Crystal	Space group	Functional	Atomic volume [Å³/atom]	experimental value
Dy2Eu3Si3	P63/mcm	r2SCAN meta-GGA	27	-
IrMn2O6	P21/c	r2SCAN+U	10	-
Sn2Mn	I4/mcm	r2SCAN meta-GGA	21	volume 20.13 Å³/atom (diffraction)
Cd2Mg3O5	R-3m	r2SCAN meta-GGA	11	-
RuAl2O5	C2/c	r2SCAN+U	9	-
Ga2TaTe5	P-1	r2SCAN+rVV10	31	-
AuCuNiSe	Immm	r2SCAN+rVV10	15	-
SnCoSc	P4/nmm	r2SCAN meta-GGA	19	-